DFT results

crystal & space group & case & method & remark & result & measured \\
\hline
monoclinic Sc$_5$AlN$_6$ & P2/m & - & GGA-PBEsol & doubtful: the gap is so narrow that the bands may be crossed or inverted & computed band gap 0.05 eV & - \\
monoclinic CaWO$_4$ & P2/c & biaxial ε$_∥$ = +0.8%, (100) plane & vdW-DF-cx & - & volume 12.7 Å³/atom & unstrained CaWO4 (I41/a): volume = 13.04 Å³/atom (298 K, diffraction) \\
monoclinic La$_4$NAsSb$_2$ & P2/m & - & HSE06 & - & computed band gap 0.00 eV & - \\
In5GaNP4As & R3 & - & GGA-PBEsol & - & elastic constant C44 28.09 GPa; highest zone-centre vibration of the computed cell 473.5 cm⁻¹; energy of mixing from In6NP4As and Ga6NP4As in the R3 structure -13.52 meV/atom; Poisson's ratio (Hill average) 0.299; Vickers hardness (empirical estimate) 5.161 GPa; longitudinal speed of sound in a polycrystal 4.798 km/s & - \\
trigonal SrMg$_5$P$_4$ & P-3m1 & - & SG4 & - & computed smallest direct gap 1.788 eV & - \\
SrSnTe2 & R-3m & - & r²SCAN & - & volume 35.5 Å³/atom & - \\
orthorhombic Y$_2$Si$_3$ & Fdd2 & - & r²SCAN & - & volume 19.4 Å³/atom & - \\
Rh2ZnGe & Fm-3m & - & HSEsol & - & density of states within about 0.2 eV of the Fermi level 0.278 states/eV per atom; mean Fermi velocity 6.056 10⁵ m/s & - \\
Ta2NbRh9 & P-3m1 & - & PET-OMat-S (machine-learned potential) & - & volume 14.8 Å³/atom & - \\
CrSe2 & Cmcm & - & rVV10 & - & highest zone-centre vibration of the computed cell 363.2 cm⁻¹; largest spin moment on one atom 0.961 μB & - \\
monoclinic GeO$_2$ & C2/c & - & r²SCAN & - & volume 13.4 Å³/atom & GeO2 (P42/mnm): volume = 9.26 Å³/atom (diffraction) \\
CdGaSbSe & R3m & - & GGA-PBEsol & - & volume 28.2 Å³/atom & - \\